Calculated properties

PET-OMat-S (machine-learned potential) run on GeSi5 in #38, C dopant on a Ge site (C_Ge), substituted fraction x = 1/12 finished: substitution energy = 1.40 eV
SCAN+rVV10 run on half-Heusler VRuSb in #216, Ir dopant on a Ru site (Ir_Ru), substituted fraction x = 1/8 finished: substitution energy = -0.29 eV
hybrid DFT (HSE06) run on Pb2SSe in Pmmm, P substituting for S (site 1 of 2), 1 in 6 finished: calculated widest gap near the Fermi level = 0.438 eV, calculated gap between filled and empty levels = 0.000 eV; vs experiment: undoped PbS0.5Se0.5 (alloy, Fm-3m): band gap = 0.33 eV (300 K)
DFT-PBEsol run on Ti2Se3 in #167 finished: density of states within about 0.2 eV of the Fermi level = 0.807 states/eV per atom, shear modulus (Hill average) = 50.07 GPa, Young's modulus (Hill average) = 126.5 GPa, elastic constant C11 = 136.1 GPa, elastic constant C12 = 49.25 GPa, elastic constant C13 = 70.37 GPa